First-principles data

When MoN2Ta (space group P-6m2) is calculated with PET-OMAD-S (machine-learned potential), the formation energy per atom is -0.9 eV atom⁻¹.
When Cu2GaO4Sc (space group R-3m) (m/n superlattice, m = 2, n = 2) is calculated with PBEsol, the formation energy per atom is -1.9 eV atom⁻¹.
When B8Hf3Nb (space group P6/mmm) is calculated with PBEsol, the formation energy per atom is -1.0 eV atom⁻¹.
We ran PBE on BeMgTe3Zn (space group P3m1) and found that its formation energy per atom is -0.5 eV atom⁻¹.
We ran PBEsol on CSiW (space group I4mm) and found that its formation energy per atom is 0.4 eV atom⁻¹.
When Hf3N4Zr (space group P-6m2) is calculated with r2SCAN, the formation energy per atom is -1.9 eV atom⁻¹.
When HfMoN (space group P3m1) is calculated with PW91, the formation energy per atom is -0.8 eV atom⁻¹.
We ran MS2 on M'-type O4TaY (remark: doubtful: it includes the strain energy of another functional's geometry) and found that its formation energy per atom is -3.3 eV atom⁻¹. Measurements on it find a formation enthalpy of -2067 kJ/mol (M' monoclinic, powder, 298 K, oxide melt solution calorimetry with literature oxide enthalpies).
When RuCu (space group P-6m2) is calculated with PET-OMAD-S (machine-learned potential), the formation energy per atom is 0.3 eV atom⁻¹.
When hexagonal La2O2S (space group P-3m1) is calculated with SevenNet-l3i5 (machine-learned potential), the formation energy per atom is -3.2 eV atom⁻¹. In the lab, it shows a formation enthalpy of -1724 kJ/mol (powder, average of compiled experimental values).
We ran PBE on N2NbZr (space group P-6m2) and found that its formation energy per atom is -1.4 eV atom⁻¹.
When CdSe3Zn2 (space group I-4m2) is calculated with PBEsol, the formation energy per atom is -0.6 eV atom⁻¹.
When MoSiC2 (space group R3m) is calculated with PET-OMAD-S (machine-learned potential), the formation energy per atom is 0.3 eV atom⁻¹.
We ran PBEsol on Co2RhTa (space group P4/mmm) and found that its formation energy per atom is -0.4 eV atom⁻¹.
We ran PET-OMat-S (machine-learned potential) on CuIrPtRu (space group P4mm) and found that its formation energy per atom is 0.0 eV atom⁻¹.
When rutile O2Os is calculated with PBEsol (remark: doubtful), the formation energy per atom is -1.0 eV atom⁻¹. As measured, it has a formation enthalpy of -294.7 kJ/mol (298 K, Kubaschewski thermochemical tables).
When L21 AlNbRu2 is calculated with r2SCAN, the formation energy per atom is -0.7 eV atom⁻¹.
When AlN is calculated with PET-OMAD-S (machine-learned potential), the formation energy per atom is -1.5 eV atom⁻¹. Measurements on it find a formation enthalpy of -75.6 kcal/mol (single crystal, 298.15 K, oxygen combustion calorimetry).
When HfWTiC (space group P-6m2) is calculated with SCAN (remark: doubtful: it includes the strain energy of another functional's geometry), the formation energy per atom is -0.2 eV atom⁻¹.
We ran r2SCAN on BaCa3S4 (space group Pm-3m) (remark: doubtful: it includes the strain energy of another functional's geometry) and found that its formation energy per atom is -2.3 eV atom⁻¹.
We ran PBEsol on B3N2P (space group I-4m2) and found that its formation energy per atom is -0.6 eV atom⁻¹.
We ran PET-OMAD-S (machine-learned potential) on InN3Sc2 (space group P3m1) and found that its formation energy per atom is -1.2 eV atom⁻¹.
When Ge2IrW (space group Fm-3m) is calculated with r2SCAN, the formation energy per atom is 0.2 eV atom⁻¹.
When SeZn is calculated with PBEsol, the formation energy per atom is -0.7 eV atom⁻¹. When it is measured, the formation enthalpy is -163 kJ/mol (298 K).